{"compound": "WNbO4", "space_group": "Cmmm", "method": "DFT (PBEsol)", "atomic volume [Å^3/atom]": 11.3}
{"compound": "VSnO4", "space_group": "I41md", "method": "CHGNet 0.3.0 (machine-learned potential)", "atomic volume [Å^3/atom]": 11.5}
{"compound": "BaSb2O6 (barium antimonate)", "space_group": "P-31m", "method": "revPBE", "atomic volume [Å^3/atom]": 16.8, "measured": "volume = 15.59 Å³/atom (294 K, diffraction)"}
{"compound": "ZrTiO4", "space_group": "Pmma", "method": "SevenNet-0 (machine-learned potential)", "atomic volume [Å^3/atom]": 13.3}
{"compound": "In2GaAlO6", "space_group": "Cm", "method": "DFT (r2SCAN)", "atomic volume [Å^3/atom]": 11.2}
{"compound": "TiVGe2Si2", "space_group": "F222", "method": "DFT (PBE)", "atomic volume [Å^3/atom]": 14.5}
{"compound": "W2MoO9", "space_group": "P-3m1", "method": "DFT (PBE)", "atomic volume [Å^3/atom]": 14.0}
{"compound": "Al3Co", "space_group": "Pm-3m", "method": "DFT (LDA)", "atomic volume [Å^3/atom]": 13.0}